Compound  Space group  Case  Functional  Remark  Result  measured
orthorhombic AlB$_{2}$Sb$_{3}$  Fmm2, #42  -  rev-vdW-DF2  -  average volume per atom 25.1 Å³ per atom  -
monoclinic Sn$_{5}$CdO$_{6}$  Pm, #6  using the Sn$_{5}$ZnO$_{6}$ cell parameters  LDA  -  theoretical electronic band gap 0.00 eV  -
CoCl$_{2}$  -  two-dimensional crystal  HSE03  -  net spin moment 1.00 Bohr magnetons per atom  -
Ba2ZnSb2  Ibam  -0.5% biaxial strain in the (001) plane  PET-MAD-S 1.6 (machine-learned potential)  -  energy relative to the unstrained structure 0.425 meV atom⁻¹; mean in-plane stress σ$_{∥}$ (positive = tensile) -0.388 GPa  -
rutile GeO$_{2}$  -  rutile-type starting structure  r2SCAN  doubtful: it includes the strain energy of another functional's geometry  heat of formation -1.81 eV per atom  formation enthalpy = -580.1 kJ/mol (298.15 K)
Mg8S3Se3Te2  P3m1  -  LDA  -  density 3.186 g/cm3; average nearest-neighbor distance 2.502 angstrom; lattice parameter a 4.172 angstrom; lattice constant c 27.06 angstrom; mean distance between the magnesium site and the 4 closest atoms 2.555 angstrom  -
WMoSi4  Cmmm  -  PBEsol  -  theoretical electronic band gap 0.00 eV  -
Ti9Nb  P-6m2  -  GFN1-xTB (tight binding)  -  average volume per atom 17.2 Å³ per atom  -
Mn2Fe3PtNi4  P4mm  -  PBE  -  density 9.548 g/cm3; average nearest-neighbor distance 2.535 angstrom; lattice parameter a 2.654 angstrom; lattice constant c 17.46 angstrom; mean distance between the platinum site and the 12 closest atoms 2.691 angstrom  -
hexagonal ordered Ta$_{0.5}$Nb$_{0.5}$C  P-6m2, #187  -  PBEsol  -  heat of formation -0.44 eV per atom  -
orthorhombic Fe$_{2}$CoPd  Imm2, #44  using the Fe$_{2}$CoNi cell parameters  LDA  -  net spin moment 1.55 Bohr magnetons per atom  -
tetragonal Hf$_{4}$N$_{3}$  I4/mmm, #139  uniaxially strained by -0.75% along [001]  PET-OMat-S (machine-learned potential)  -  average volume per atom 13.2 Å³ per atom  -
VTe$_{2}$  -  two-dimensional crystal, +3% in-plane biaxial strain  PBEsol  -  spin polarization near the Fermi level -3.07 %; largest atomic spin magnetic moment 0.853 μB; mean in-plane stress (σ$_{xx}$ + σ$_{yy}$)/2 (negative in compression) 1.775 N/m  -
rhombohedral ordered CdS$_{0.5}$Se$_{0.5}$  R-3m, #166  -  LAK  doubtful: it includes the strain energy of another functional's geometry  heat of formation -0.68 eV per atom  -
trigonal ScInGa$_{2}$O$_{6}$  P-3m1, #164  -  PBE  -  bulk modulus K 173 GPa  -
monoclinic Li$_{2}$CuO$_{2}$  C2/c, #15  -  SevenNet-0 (machine-learned potential)  -  average volume per atom 10.7 Å³ per atom  Li2CuO2 (Immm): volume = 9.85 Å³/atom (diffraction)
orthorhombic PbGe$_{3}$O$_{8}$  Cmmm, #65  using the PbSn$_{3}$O$_{8}$ cell parameters  PBEsol  -  lowest zone-center optical phonon frequency (negative if imaginary) -115.2 cm⁻¹  -
trigonal HfNb$_{2}$CN$_{2}$  P3m1, #156  [1-100], [0001] shear strain component = +6.75%  r²SCAN+rVV10  -  electronic DOS in a window of about ±0.2 eV centered on the Fermi energy 0.385 states/eV per atom  -
monoclinic Ir$_{2}$PdNiSi$_{4}$  Pm, #6  [100], [010] shear strain component = +4.5%  r2SCAN  -  electronic DOS in a window of about ±0.2 eV centered on the Fermi energy 0.238 states/eV per atom  -
cubic ZnCuRh$_{4}$O$_{8}$  F-43m, #216  biaxial ε$_{∥}$ = -2.4%, (111) plane  PET-OMAD-S (machine-learned potential)  -  energy relative to the unstrained structure 7.461 meV atom⁻¹; mean in-plane stress σ$_{∥}$ (positive = tensile) -4.736 GPa  -
hexagonal BiAs  P6$_{3}$/mmc, #194  -  PET-MAD-S 1.6 (machine-learned potential)  -  heat of formation 0.11 eV per atom  -
monoclinic ordered W$_{0.25}$Mo$_{0.75}$Se$_{0.5}$Te$_{1.5}$  Pm, #6  -  rev-vdW-DF2  -  average volume per atom 24.2 Å³ per atom  -
rhombohedral SnPbSTe  R3m, #160  at 3 GPa  rev-vdW-DF2  doubtful  d$_{min}$(Pb–first shell) 2.949 angstrom  -
VSnTe4  P2/m  +0.75% shear strain between [100] and [010]  LDA  -  net spin moment 0.00 Bohr magnetons per atom  -